Compound & Space group & Case & Functional & Result & expt. \\
\hline
zinc-blende GaAs & F-43m & - & DFT (LDA) & computed minimum vertical band gap 0.467 eV & band gap = 1.43 eV (bulk) \\
BaSr2Zn3O6 & C2 & at 4.5 GPa & DFT (r2SCAN) & computed minimum vertical band gap 2.940 eV & - \\
α-AgGaO2 & R-3m, No. 166 & at a pressure of 5 GPa & hybrid DFT (HSE06) & computed minimum vertical band gap 3.620 eV & AgGaO2 (Pna21) at ambient pressure: band gap = 2.19 eV (powder) \\
HgAlSCl & P3m1 & - & HSE06+D3 & computed minimum vertical band gap 2.525 eV & - \\
HfPt3S6Se2 & P3m1 & - & DSH & computed minimum vertical band gap 1.435 eV & - \\
In6NP4As & P3m1 & at 2 GPa & hybrid DFT (HSE06) & computed minimum vertical band gap 0.164 eV & - \\
In3AlN4 & Cm & on the lattice of Ga3AlN4 & hybrid DFT (HSE06) & computed minimum vertical band gap 0.705 eV & - \\
MgLa2GeO6 & R-3 & at 5 GPa & GW (G₀W₀@HSE06) & computed minimum vertical band gap 6.914 eV & - \\
SrAl2Te4 & Cccm, No. 66 & - & DFT-PBEsol & computed minimum vertical band gap 1.553 eV & - \\
Sr2GeO4 & I4/mmm, No. 139 & (001) biaxial strain, ε∥ = +2%, ε⊥ = 0 & DFT-PBEsol & computed minimum vertical band gap 2.972 eV & - \\
AlBN2 & Cm, No. 8 & -0.5% (010) biaxial strain & hybrid DFT (HSE06) & computed minimum vertical band gap 4.069 eV & - \\
Ga3AlP3Sb & R3m, No. 160 & - & hybrid DFT (HSE06) & computed minimum vertical band gap 0.649 eV & - \\
La2Br4ICl & Amm2, No. 38 & at a pressure of 2 GPa & DFT-PBEsol & computed minimum vertical band gap 2.248 eV & - \\
Ba3OS2 & P-3m1, No. 164 & uniaxial strain ∥ [1-100]: +0.8% & LAK & computed minimum vertical band gap 2.716 eV & - \\
AgInTe2 & I-42m, No. 121 & +1% (110) biaxial strain & GLLB-SC & computed minimum vertical band gap 1.763 eV & unstrained AgInTe2 (I-42d): smallest direct gap = 1.12 eV (300 K, absorption) \\
chalcopyrite CdGeP2 & I-42d & -1% biaxial strain in the (001) plane & hybrid DFT (HSE06) & computed minimum vertical band gap 1.759 eV; strain energy per atom 1.478 meV atom⁻¹; mean biaxial stress (tension positive) -1.066 GPa & unstrained CdGeP2 (I-42d): band gap = 1.8 eV \\
wurtzite ZnTe & P63mc & +1.5% uniaxial strain along [11-20], other dimensions held & DFT (LDA) & computed minimum vertical band gap 1.283 eV & ZnTe (P63mc): band gap = 2.3 eV (nanostructure, micro-photoluminescence of single nanowires at room temperature) \\
As2Se3 & R-3m, No. 166 & +2.4% (0001) biaxial strain & LAK & computed minimum vertical band gap 0.622 eV & unstrained As2Se3 (phase not stated): smallest direct gap = 2.2 eV (single crystal, optical absorption and photoconduction) \\
GeSb2S4 & R-3m & -3% biaxial strain in the (0001) plane, other dimensions held & SCAN & computed minimum vertical band gap 0.474 eV & - \\
Pt2Ge2TeS & P21, No. 4 & - & vdW-DF3-opt2 & computed minimum vertical band gap 0.746 eV & - \\
Sc2GeSb2Te7 & P-3m1, No. 164 & - & LDA (VWN) & computed minimum vertical band gap 0.550 eV & - \\
CdPb4Te5 & I4/mmm, No. 139 & - & rMS-RPBEl & computed minimum vertical band gap 0.906 eV & - \\
Ti3SnO8 & P-43m, No. 215 & - & hybrid DFT (HSE06) & computed minimum vertical band gap 4.073 eV & - \\
Zn3STe2 & Cmc21, No. 36 & - & DFT (r2SCAN) & computed minimum vertical band gap 2.059 eV & - \\